## ZnGdCsTe$_3$ (Cmcm), cell and ions relaxed in r2SCAN+rVV10
r2SCANh results
calculated bandgap energy: 2.26 eV
measured: optical gap 2.13 eV (at an unstated temperature, by optical absorption, on a single crystal)

## ZrSe$_3$ (P2$_1$/m), cell and ions relaxed in r2SCAN+rVV10
HSE06 with spin-orbit coupling results
calculated smallest direct band-gap energy E$_g$,dir: 1.31 eV

## rock-salt CeN
HSEsol results
atomic volume: 16.9 A^3/atom
measured: volume 15.73 Å³/atom (diffraction)

## perovskite MnNaF$_3$
optB88-vdW results
site-resolved spin magnetic moment of Mn: 4.14 μ_B

## cristobalite-type BPO4 (I-4)
BEEF-vdW results
atomic volume: 10.8 A^3/atom
measured: volume 10.38 Å³/atom (diffraction)

## BaLa2ZnO5 (I4/mcm)
DFT (LDA) results
ε(0): 28.9
measured: static permittivity 20.3 (ceramic, at microwave frequency)

## half-Heusler SnNiHf
DFT (PBEsol) results
lattice parameter a: 6.041 Å
measured: a = 6.08 Å (half-Heusler, synchrotron powder XRD)

## MnCu$_6$La$_4$S$_{10}$ (P$\bar{1}$)
AM05 results
site-resolved spin magnetic moment of Mn: 4.09 μ_B